DFT-LDA gives ordered Zn₀.₂₅Cd₀.₇₅P₂ (space group P1) an orientationally averaged effective hole mass (harmonic average) of 0.554 m_0. r2SCAN meta-GGA predicts that Mg₆S₂Te₃Se (space group P1) has a density ρ of 3.275 g cm⁻³, a mean NN distance of 2.556 Å, a unit-cell edge length a of 7.441 Å, a length of lattice vector b of 7.475 Å, a unit-cell edge length c of 7.482 Å and a mean distance d_avg of the 4 nearest atoms from the Mg site of 2.649 Å. DFT (PBEsol) predicts that Hf2ZrTiO8 (space group Cmm2) has a theoretical band gap E_g of 2.56 eV. DFT (PBEsol) predicts that Lu₃YC₂F₄ (space group Cm) (remark: doubtful) has an ε_∞ (isotropic average) of 6.492 and a n_avg (long-wavelength limit, mean over directions) of 2.548. AM05 predicts that Bi₂RbAgS₄ (space group C2) has an electron effective mass m* of 0.33 m_0. DFT (PBEsol) gives CdHf₂C (space group R3̄m) a formation energy per atom of -0.62 eV atom⁻¹. DFT (PBEsol) gives ZnGePSb (space group Cc) a bulk modulus B_0 of 66 GPa. TM predicts that rhombohedral perovskite potassium niobate has a volume of 13.1 A^3/atom. In experiments on KNbO3 (P4mm), the volume is 12.98 Å³/atom (diffraction). r2SCAN+SOC predicts that Ga₂CuAgTi₂ (space group P6̄m2) (P = 12 GPa) has a volume of 14.2 A^3/atom. vdW-DF2 gives B19 IrW (under biaxial strain of -1.5% in the (010) plane) a lowest zone-center optical phonon frequency (negative if imaginary) of 86.71 cm-1. rSCAN gives PtYAs (space group P6̄m2) a volume of 20.3 A^3/atom. r2SCAN meta-GGA gives Cu₂AgPd₃ (space group P3̄m1) a volume of 14.2 A^3/atom. DFT (PBEsol) gives ZnRuBa₂O₆ (space group Fm3̄m) (uniaxial strain ε = +2% along [111]) (remark: not the ground state) a lowest zone-center optical phonon frequency (negative if imaginary) of 105.4 cm-1. HSE06+BSE gives Li₂TeBr₆ (space group R3̄) a lowest direct exciton binding energy of 0.748 eV, a photon energy of the first optically allowed exciton resonance of 2.668 eV and a n_BSE(589 nm) of 2.471. PET-MAD-S 1.6+D3(BJ) (machine-learned potential) predicts that ordered Na₀.₅Li₁.₅Te (space group P4̄m2) has a second-order elastic constant C44 of 14.16 GPa, a ν_H of 0.269, a longitudinal wave velocity of the polycrystalline aggregate of 3.697 km s⁻¹, a transverse elastic wave velocity in the polycrystal of 2.078 km s⁻¹ and a Debye temperature derived from elastic moduli of 237.2 K. MACE-MPA-0 (machine-learned potential) gives Au3Ag (space group Cmmm) a formation energy per atom of -0.04 eV atom⁻¹.